Within PBEsol, rutile MgF2 (P42/mnm, No. 136) (under biaxial strain of +2% in the (110) plane) is found to have a static dielectric constant of 5.8. In the lab, unstrained MgF2 (P42/mnm) shows a static permittivity of 5.5.

Within PBEsol, Sr2LaTaO6 (R-3, No. 148) is found to have a static dielectric constant of 41.6. Measurements on Sr(La0.5Ta0.5)O3 (alloy, P21/c) find a static permittivity of 27.1 (ceramic, at 8.4 GHz).

Within r2SCAN, Li2SnF6 (P321, No. 150) is found to have a static dielectric constant of 6.7.

Within PBEsol, Li2CN2 (I4/mmm, No. 139) (under biaxial strain of +0.5% in the (001) plane) is found to have a static dielectric constant of 5.2.

Na2ZnSnSe4 (I-42m, No. 121) was studied in PBEsol, where its static dielectric constant equals 15.8.

Within PBEsol, RbKBrI (P4/mmm) (-0.8% biaxial strain in the (110) plane) is found to have a static dielectric constant of 6.5.

CaSiN2 (I-42d, No. 122) was studied in PBEsol, where its static dielectric constant equals 14.8.

Within PBEsol, LaLuO3 (P3m1, No. 156) (uniaxial [11-20] strain of +0.75%) is found to have a static dielectric constant of 21.1. In experiments on unstrained LaLuO3 (perovskite, Pnma), the static permittivity is 22 (single crystal).

anti-CdCl2-type Cs2O (R-3m, No. 166) (under biaxial strain of -1.5% in the (0001) plane) was studied in PBEsol, where its static dielectric constant equals 11.4.

scheelite-type RbReO4 (under biaxial strain of +2% in the (100) plane) was studied in r2SCAN, where its static dielectric constant equals 5.0.

Within PBEsol, ordered Hf0.75Zr0.25O2 (I-42m, No. 121) (under biaxial strain of -2% in the (001) plane) is found to have a static dielectric constant of 41.8.

Within PBEsol, LaYScAlO6 (R3) (+1.6% biaxial strain in the (0001) plane) is found to have a static dielectric constant of 25.7.

Within PBEsol, Cs2UO2Cl4 (C2/m, No. 12) (under biaxial strain of +0.75% in the (001) plane) is found to have a static dielectric constant of 7.1.

Within PBEsol, Rb3Cl2Br (P-3m1, No. 164) is found to have a static dielectric constant of 5.4.

Within PBEsol, Mg4CdSnS6 (P2/m, No. 10) is found to have a static dielectric constant of 27.9.

Within PBEsol, NaTaF6 (P42/mcm, No. 132) is found to have a static dielectric constant of 15.0.

LiTiRhGe (F-43m) was studied in PBEsol, where its static dielectric constant equals 31.2.

Within PBEsol, matlockite-type BaFI (P4/nmm) is found to have a static dielectric constant of 9.8. Experimentally, it has a static permittivity of 8.8.

BaB2O4 (R3c) (+1% uniaxial strain along [0001]) was studied in r2SCAN, where its static dielectric constant equals 7.7. As measured, unstrained BaB2O4 (β, R3c) has a static permittivity of 6.7 (in the basal plane, constant stress).

Within PBEsol, HfSiO4 (Cmmm, No. 65) is found to have a static dielectric constant of 21.8. In the lab, HfSiO4 (I41/amd) shows a static permittivity of 9.71 (powder, LCR meter at 1 MHz).

BaAu2HfSe4 (I222, No. 23) was studied in PBEsol (remark: doubtful), where its static dielectric constant equals 15.2.

B1 RbF (ε = +2% along [110], all other strain components zero) was studied in PBEsol, where its static dielectric constant equals 7.5. Measurements on unstrained RbF (NaCl type, Fm-3m) find a static permittivity of 6.48.

ordered Ba5N2Se0.5S1.5 (P1, No. 1) was studied in PBEsol (remark: doubtful), where its static dielectric constant equals 22.6.

Within PBEsol, Ca3Ga2O6 (I4/mmm) is found to have a static dielectric constant of 60.8.

Within r2SCAN, CsUO3Br (P21/m, No. 11) is found to have a static dielectric constant of 9.6.

Cs2US4 (I4/mmm, No. 139) was studied in PBEsol (remark: doubtful), where its static dielectric constant equals 18.9.

CsSrH3 (Pm-3m, No. 221) was studied in LDA, where its static dielectric constant equals 19.9.

Within PBEsol, CdPbSSe (R3m, No. 160) (remark: doubtful) is found to have a static dielectric constant of 61.8.

Sr2TiPbO6 (R-3) was studied in PBEsol, where its static dielectric constant equals 76.6.

Within r²SCAN+D4, C5H5FBrN (P21/m, No. 11) is found to have a static dielectric constant of 4.8.

weberite-type La3NbO7 (Pnma, No. 62) was studied in r2SCAN, where its static dielectric constant equals 31.8.

Within PBEsol, 2H-CuGaO2 (P63/mmc, No. 194) (uniaxial [0001] strain of -1%) is found to have a static dielectric constant of 10.3.